DFT results

GFN1-xTB (tight binding) gives Ge$_3$Si (space group P-6m2) (+1% axial strain in the [0001] direction) (remark: without LO-TO splitting) a top zone-centre optical mode of 359 cm⁻¹. DFT (PBE) predicts that a two-dimensional (2D) nanosheet of HfSeO (both in-plane lattice constants changed by +1%) has a strain energy of 3.179 meV atom⁻¹ and an average in-plane stress (tensile positive) of 1.462 N/m. r2SCAN meta-GGA gives rutile GeO$_2$ a calculated E$_{gap}$ of 2.18 eV. Measurements on GeO2 (P42/mnm) find a band gap of 4.68 eV (rutile, 10 K, optical absorption). DFT (PBE) predicts that Ru (space group Fm-3m) has a mean atomic volume of 13.9 Å³/atom. When Ru (P63/mmc) is measured, the volume is 13.55 Å³/atom (diffraction). PET-OMat-S (machine-learned potential) gives the Pt-Ga-Bi compound Pt$_2$GaBi (space group Pmmn) ((001) in-plane biaxial strain of -3%) a mean atomic volume of 20.1 Å³/atom. CHGNet 0.3.0 (machine-learned potential) gives the Ag-Al compound AgAl$_3$ (space group C2/m) a mean atomic volume of 17.0 Å³/atom. optB88-vdW gives Zn$_2$SnSiO$_6$ (space group R3) (+3% biaxial strain parallel to (0001), zero out-of-plane strain) a hole conductivity effective mass (directional harmonic mean) of 3.539 m_0. PBE0@PBE predicts that the magnesium tin zinc oxide MgSnZn$_2$O$_4$ (space group P-42m) has a calculated E$_{gap}$ of 2.14 eV.